First-principles data

Ca₃LiO₆Os [#167] by PBE+D3 (remark: in its own antiferromagnetic order) => magnetic moment 0.0 Bohr magnetons per atom
double perovskite NbO₆Sr₂Y by DFT-PBE => electronic contribution to the dielectric constant 4.58
HoFeO3 [Pnma] by r2SCAN+U, with HSE06's ε∞ => static relative permittivity 24
cubic H₂Lu by vdW-DF3-opt2 => ΔE_f -0.7 eV/atom; vs measured: formation enthalpy -49.5 kcal/mol (from dissociation pressures)
K₂Mn(SO₄)₂·2H₂O [#2] by r2SCAN+rVV10 (remark: in its own antiferromagnetic order) => magnetic moment 0.0 Bohr magnetons per atom
B1 SeSr by revPBE+D3 => K_0 44 GPa; vs measured: bulk modulus 45 GPa
anatase (O₂Ti) by HSE06+D3 => theoretical band gap 3.7 eV; vs measured: band gap 3.2 eV (anatase)
Y5Pb3 [P63/mcm] by DFT-PBEsol => V/N 28 Å3/atom
BeSO4 [I-4] by DFT (r2SCAN) => ΔE_f -2.0 eV/atom; vs measured: formation enthalpy -286 kcal/mol (298 K)
BaGa₄Se₇ [#7], structure relaxed with r2SCAN+rVV10 by r2SCAN0 => theoretical band gap 3.5 eV; vs measured: band gap 2.91 eV (80 K)
C40 CrSi₂ [#180] by BEEF-vdW, with its ensemble's spread => ΔE_f -0.3 eV/atom; vs measured: formation enthalpy -23 kcal/mol (298 K)
omeiite (As₂Os) [#58] by OFR2 => V/N 17 Å3/atom; vs measured: volume 16.66 Å³/atom (298 K, diffraction)
argutite (GeO₂) by B3LYP => elastic stiffness c33 568 GPa, elastic stiffness c44 146 GPa, elastic stiffness c66 243 GPa; vs measured: C33 599.4 GPa (single crystal, ultrasonics), C44 161.5 GPa (rutile structure, 298 K), C66 258.4 GPa (single crystal, ultrasonics)
MgFe2O4 [Imma] by DFT (r2SCAN) => site-resolved spin magnetic moment of Fe 3.78 μ_B; vs measured: MgFe2O4 (spinel, Fd-3m): ordered moment 3.89 μB (for Fe, Fe3+ on tetrahedral A site, 14 mol% Mg on A sites, neutron diffraction)
BaGd2CuO5 [Pnma] by r2SCAN+D4 => ΔE_f -3.0 eV/atom
CoSb3 [Im-3] by DFT-PBEsol => a-axis length 8.987 Å; vs measured: a = 9.039 Å (skutterudite, 298 K)